First-principles data

Ti₃MoRu₃Co [P4mm] by LDA (remark: doubtful) → V/N 13.5 Å³ per atom
InGaO₃ [P6₁], -1% uniaxial strain along [0001] by r2SCAN → V/N 15.8 Å³ per atom [expt.: unstrained InGaO3 (P63/mmc): volume 11.42 Å³/atom (diffraction)]
K₂Ge₂F₄ICl [Pm] by vdW-DF-cx → V/N 24.7 Å³ per atom
C₁₀H₂F₄O₂Te [P-1] by rVV10 → V/N 12.2 Å³ per atom
BaTeCl6 [C2] by PBEsol → V/N 30.2 Å³ per atom
ZrTiIr₆ [Fm-3m] by TM → V/N 14.7 Å³ per atom
MnIr2Ga4 [R-3m] by r2SCAN → V/N 15.1 Å³ per atom
Mn₂Rh₃Ge [P-3m1], at 9 GPa by r2SCAN → V/N 13.2 Å³ per atom
Heusler MnCo₂Sn, +1% uniaxial strain along [110] by r2SCAN → V/N 13.2 Å³ per atom [expt.: unstrained MnCo2Sn (Fm-3m): volume 13.57 Å³/atom (diffraction)]
Pb₆HgSTe₆ [R3m] by r2SCAN → V/N 32.6 Å³ per atom
Ga₆Al₂Se₅S₃ [P3m1], at 4 GPa by rev-vdW-DF2 → V/N 21.6 Å³ per atom
WNi3 [Pmmn] by PET-OMat-S (machine-learned potential) → V/N 11.8 Å³ per atom
NbMo₇ [P4/mmm], at 20 GPa by r2SCAN → V/N 14.9 Å³ per atom
Rh2PbAs [Pmc21] by PBEsol → V/N 17.8 Å³ per atom
Cu₄PbSiS₄Se₂ [Cm], -3.6% biaxial strain in the (001) plane by PBEsol → V/N 19.0 Å³ per atom
wurtzite ZnS [P6₃mc] by CHGNet 0.3.0 (machine-learned potential) → V/N 20.3 Å³ per atom [expt.: volume 19.81 Å³/atom (diffraction)]
WRuIr2O8 [Cmm2], +1% uniaxial strain along [100] by PET-MAD-S 1.6 (machine-learned potential) → V/N 10.9 Å³ per atom
Zr2Ti5C3N4 [R3m], +2.4% biaxial strain in the (0001) plane by GFN1-xTB (tight binding) (remark: doubtful: the cell isn't fully relaxed) → V/N 10.2 Å³ per atom
CoIr₂Pd₃ [R32] by PBEsol → V/N 13.8 Å³ per atom
Fe₃Pt [P4/mmm] by EAM (force field) → V/N 11.6 Å³ per atom [expt.: Fe3Pt (Pm-3m): volume 14.49 Å³/atom (diffraction)]
MgAs4O8 [P-1] by PBEsol (remark: doubtful: it relaxed to a cell whose proportions differ from the given one's by over 8%) → V/N 14.0 Å³ per atom
Hg₂Cd₆S₇Se [P3m1], +1% biaxial strain in the (11-20) plane by Stillinger-Weber (force field) → V/N 25.6 Å³ per atom
Nb₅W₄Ta [P4/mmm] by N12 → V/N 16.8 Å³ per atom
sigma-Ta₂Al, +1.2% biaxial strain in the (110) plane by EAM (force field) → V/N 18.3 Å³ per atom
AgC₄N₃ [Ima2], +0.8% biaxial strain in the (010) plane by MACE-MPA-0+D3(BJ) (machine-learned potential) → V/N 15.0 Å³ per atom
V₂Pt₃S₄Se₆ [P3m1] by rev-vdW-DF2 → V/N 19.8 Å³ per atom
RuCuAl₄ [P4/mmm] by MACE-MPA-0 (machine-learned potential) → V/N 16.6 Å³ per atom
ZrTiPt₂Si₂ [P-4m2] by HSE06 → V/N 17.7 Å³ per atom
Pt₂RuNiSi₄ [Pm] by PBEsol → V/N 13.8 Å³ per atom
WO₃ [Pbcn], at 4 GPa by r2SCAN+SOC → V/N 12.6 Å³ per atom [expt.: WO3 (P21/c) at ambient pressure: volume 13.24 Å³/atom (diffraction)]
Cu₂HfSSe₂ [C2/m] by MACE-MPA-0 (machine-learned potential) → V/N 20.8 Å³ per atom
Ag₂HgSiSe₄ [I-42m] by CAM-B3LYP → V/N 26.3 Å³ per atom